| Crystal | Symmetry | System | Functional | Remark | Result | measured |
|---|---|---|---|---|---|---|
| tetragonal B2NP | I-42d | -2% uniaxial strain along [100] | r2SCAN-L | - | atomic volume 8.5 Å³/atom | - |
| tetragonal ordered MnAl0.5In0.5 | P4/mmm | - | DFT-PBEsol | - | atomic volume 14.6 Å³/atom | - |
| rhombohedral Hf2TiSe6 | R-3 | +3% biaxial strain in the (0001) plane | r2SCAN+D3(BJ) | without LO-TO splitting | top zone-centre optical mode 230 cm-1 | - |
| tetragonal MnCuZn6 | P4/mmm | - | mTASK | - | net magnetization 0.49 μB per atom | - |
| tetragonal Ni2CuGa | I-4m2 | - | PET-OMat-S (machine-learned potential) | - | enthalpy of formation -0.21 eV per atom | - |
| IrSiS | P21/c | - | DFT (r2SCAN) | - | minimum optical phonon frequency ω_min at the Γ point (imaginary modes negative) 118.6 cm-1; orientation-averaged phonon thermal conductivity at 300 K 30.22 W/mK; direction-averaged lattice contribution to the thermal conductivity at 300 K with every element isotopically pure 30.58 W/mK | - |
| Ti6PdAu | Pm-3 | - | DFT (LDA) | - | electronic density of states near the Fermi level (within about 0.2 eV) 1.138 states/eV per atom | - |
| triclinic PbB2ZrSO5 | P1 | - | SevenNet-l3i5 (machine-learned potential) | - | G_VRH 27.28 GPa; VRH-averaged elastic modulus E 69.87 GPa; frequency of the highest optical mode at Γ in the computed cell 1293 cm-1; mixing energy relative to PbB2ZrO6 and PbB2ZrS6 in the R-3 structure 6.542 meV per atom; Hill-averaged Poisson ratio 0.281; polycrystalline longitudinal elastic wave velocity vl 4.250 km s⁻¹ | - |
| HgSc2Se2Te2 | C2 | - | PET-OMat-S (machine-learned potential) | - | G_VRH 6.78 GPa; VRH-averaged elastic modulus E 17.93 GPa; Hill-averaged Poisson ratio 0.323; polycrystalline longitudinal elastic wave velocity vl 2.310 km s⁻¹; speed of sound (shear waves, polycrystal) 1.182 km s⁻¹; Debye temperature from elastic constants 121.2 K | - |
| tetragonal YTi2N3 | I4/mmm | on the lattice of YZr2N3 | PBEsol+DMFT | - | long-time d-shell moment in the paramagnet (maximum over sites) 0.147 μ_B; max. d-shell μ_inst 1.428 μ_B; mass enhancement factor 1.277 | - |
| PtZnIn2 | P63/mmc | - | PET-OMAD-S (machine-learned potential) | doubtful: the cell is unstable against strain in DFT | bulk modulus 99 GPa | - |
| tetragonal CsCa4As3 | P4/mmm | - | PET-OMAD-S (machine-learned potential) | - | enthalpy of formation -0.92 eV per atom | - |
| hexagonal Kr | P6_3/mmc | at 3 GPa | optB86b-vdW | - | computed band gap 7.45 eV | Kr (Fm-3m) at ambient pressure: band gap 11.59 eV |
| trigonal BaScMg2In2 | P-3m1 | - | DFT-PBEsol | without LO-TO splitting | top zone-centre optical mode 260 cm-1 | - |
| monoclinic TlSbBr6 | C2/m | - | DFT (LDA) | - | effective mass of electrons 0.66 m_0 | - |
| BiSeBr | P21/m | on the lattice of BiTeBr | evGW0@r2SCAN | - | computed minimum vertical band gap 2.783 eV | BiSeBr (Pnma): smallest direct gap 1.54 eV (film, room-temperature photoluminescence peak) |
| tetragonal Ti3Se2 | I4/mmm | - | rVV10 | - | computed band gap 0.00 eV | - |
| tetragonal RbK2NbO4 | I-42m | - | DFT-PBEsol | - | atomic volume 21.9 Å³/atom | - |
| alpha-Sn | Fd-3m | +0.8% uniaxial strain along [001] | hybrid DFT (HSE06) | - | computed band gap 0.00 eV | unstrained Sn (α, Fd-3m): band gap 0.0 eV (300 K) |
| orthorhombic Cd2ZrO4 | Imma | - | r2SCAN+D3(BJ) | - | harmonic mean of the directional hole effective masses 1.493 m_0 | - |
| trigonal Sn3SeTe2 | P-3m1 | - | DFT-PBEsol | - | bulk modulus 50 GPa | - |
| AuInSe2 | R3m | - | vdW-DF-cx | - | electronic density of states near the Fermi level (within about 0.2 eV) 0.258 states/eV per atom; average Fermi velocity 3.657 10⁵ m/s | - |
| h-GaTe | - | +5.4% shear strain between [11-20] and [1-100] | DFT (LDA) | - | electronic density of states near the Fermi level (within about 0.2 eV) 0.015 states/eV per atom; ΔE vs. the undeformed cell 7.807 meV per atom; shearing stress 1.584 GPa | - |
| tetragonal Fr5CuO2Te | P4/mmm | - | DFT (r2SCAN) | - | effective mass of electrons 0.40 m_0 | - |